Crystal & Symmetry & Case & Functional & Remark & Result & measured \\
\hline
CuPt-ordered InGaSb2 & R3m & -1% biaxial strain in the (0001) plane & GGA-PBEsol & - & lowest optical phonon frequency at Γ (imaginary shown as negative) 32.38 cm^-1 & - \\
Pt2PdNiSi4 & Pm & -1.5% biaxial strain in the (001) plane & GGA-PBEsol & - & lattice constant a 5.368 Å; unit-cell parameter b 3.458 Å; cell length c 5.994 Å; mass per unit volume 9.964 g/cm³; mean nearest-neighbour distance 2.370 Å; d$_{min}$(Pd–first shell) 2.395 Å & - \\
In3Au5O4 & C2/m & - & GGA-PBE & - & cell length c 6.257 Å; mass per unit volume 9.621 g/cm³; mean nearest-neighbour distance 2.142 Å; conventional unit cell angle β 112.9 deg & - \\
sodium magnesium arsenide NaMgAs & P4/nmm, tetragonal & - & GGA-PBEsol & - & cell volume per atom 22.8 Å^3/atom & volume 23.18 Å³/atom (diffraction) \\
vanadium manganese carbide V$_3$Mn$_{20}$C$_6$ & Fm$\bar{3}$m, cubic & - & GGA-PBE & - & calculated lowest unoccupied minus highest occupied band energy on the Brillouin-zone sampling grid (can exceed the band gap, 0 if smaller than 0.1 eV) 0.00 eV & - \\
iron silver tin antimonide FeAgSnSb & Pmn2$_1$, orthorhombic & - & r²SCAN & - & total magnetic moment per atom 0.62 μB/atom & - \\
A15 V$_3$Ga & Pm$\bar{3}$n, cubic & -1% (001) biaxial strain & GGA-PBE & - & DOS within ~0.2 eV of E$_F$ 1.832 states/eV per atom; largest on-site spin moment 0.000 μB; E$_{strained}$ − E$_{unstrained}$ 1.835 meV/atom; mean in-plane stress (negative in compression) -1.967 GPa & - \\
In4AsP3 & P-43m & - & GGA-PBE & - & lattice constant a 6.013 Å; mass per unit volume 4.789 g/cm³; mean nearest-neighbour distance 2.597 Å & - \\
MnGeO$_4$ & Cmmm, orthorhombic & - & GGA-PBE & - & lattice constant a 6.305 Å; unit-cell parameter b 6.347 Å; cell length c 2.892 Å; mass per unit volume 5.497 g/cm³; mean nearest-neighbour distance 1.892 Å; d$_{min}$(Ge–first shell) 1.892 Å & - \\
ordered CoGe$_{0.25}$Si$_{0.75}$ & R3, rhombohedral & -1.2% (10$\bar{1}$0) biaxial strain & GGA-PBEsol & - & cell volume per atom 10.8 Å^3/atom & - \\
TaN & P63/mmc & - & GGA-PBE & - & DOS within ~0.2 eV of E$_F$ 0.170 states/eV per atom; mean Fermi speed 4.077 10⁵ m/s; Drude ħω_p (rms average over x, y and z) 2.791 eV; bare in-plane plasma frequency ω$_p$,ab 2.485 eV; ħω_p,c 3.318 eV; ρ × λ (directional average) 28.98 10⁻¹⁶ Ω m² & - \\
intermetallic Au$_4$InBi & R3, rhombohedral & -3% uniaxial strain parallel to [0001] & DFT-LDA & without LO-TO splitting & top zone-centre optical mode 225 cm^-1 & - \\
AlB2-type NbB$_2$ & - & - & LAK & - & DOS within ~0.2 eV of E$_F$ 0.341 states/eV per atom; mean Fermi speed 8.339 10⁵ m/s & - \\
cubic perovskite YAlO$_3$ & - & - & GGA-PBEsol & - & ΔE$_f$ -3.30 eV atom⁻¹ & YAlO3 (perovskite, Pnma): formation enthalpy -1813.4 kJ/mol (298 K) \\
Pb2ZrTiO6 & P4mm & -3% uniaxial strain along [110] & GGA-PBEsol & - & lowest optical phonon frequency at Γ (imaginary shown as negative) 35.98 cm^-1; relative permittivity ε$_r$ (electronic contribution, averaged over directions) 6.622; orientationally averaged refractive index in the long-wavelength limit 2.573 & PbZr0.5Ti0.5O3 (alloy, P4mm): refractive index 2.54 (film, ellipsometry at 633 nm); PbZr0.5Ti0.5O3 (perovskite, P4mm): electronic permittivity 5.64 (film, spectroscopic ellipsometry) \\
hafnium tin selenide HfSn$_3$Se$_8$ & Pm$\bar{3}$m, cubic & - & GGA-PBE & - & DOS within ~0.4 eV of E$_F$ 0.737 states/eV per atom & - \\